C5H7NO3 (Fdd2): theory against experiment

Volume. Calculations give 8.86 Å³/atom with r2SCAN+rVV10. In the lab it is 9.82 Å³/atom (294 K, diffraction).